PBEsol gives ordered Zr0.5Ti0.5VO4 (Cm) a net magnetization of 0.17 μB per atom.

PET-OMat-S (machine-learned potential) predicts that the Fe-Co-Pt compound Fe5Co4Pt (P4/mmm) has a volume per atom of 12.0 Å³/atom.

PBE gives manganese palladium antimonide (MnPd2Sb) (P4/mmm) (ferromagnetic configuration) an a-axis length of 4.169 Å, a c lattice constant of 3.883 Å, a calculated density of 9.584 g cm⁻³ and a mean nearest-neighbour distance of 2.849 Å.

As measured, Ga0.8In0.2N (alloy, P63mc) has a band gap of 2.58 eV (film, 51 nm, band-edge photoluminescence peak). PBEsol gives ordered Ga0.8In0.2N (R-3m) (+1% equibiaxial strain in (0001)) a calculated E_g^dir of 0.817 eV.

SevenNet-l3i5 (machine-learned potential) gives ordered Sn0.5Ge0.25Si0.25 (R3m) a bulk modulus of 56 GPa.

PBEsol gives Hf5SiN8 (R-3m) a calculated E_g^dir of 1.169 eV.

PET-MAD-S 1.6 (machine-learned potential) predicts that YBi2 (Cmce) (+5.4% shear strain between [001] and [100]) has a total energy per atom referenced to zero strain of 4.528 meV per atom and a shear stress of 0.879 GPa.

When Mg2Ge (Fm-3m) is measured, the band gap is 0.54 eV (polycrystal). WC predicts that cubic Mg2Ge (remark: doubtful: the gap is so narrow that the bands may be crossed or inverted) has a calculated energy gap of 0.07 eV.

PBE predicts that GeSi2O6 (C2) has a calculated energy gap of 4.42 eV.

TPSS predicts that tungsten ruthenium oxide (WRu3O8) (Pmmm) (remark: doubtful: it includes the strain energy of another functional's geometry) has an E_f of -1.23 eV/atom.

HSE06@PBE predicts that strontium zirconium oxide (SrZrO3) (Imma) has a calculated energy gap of 5.54 eV.

GFN1-xTB (tight binding) predicts that rhombohedral MoS2 ([0001]–[11-20] shear strain: +2.25%) (remark: doubtful: it relaxed to a cell whose proportions differ from the given one's by over 8%) has a calculated E_g^dir of 1.375 eV.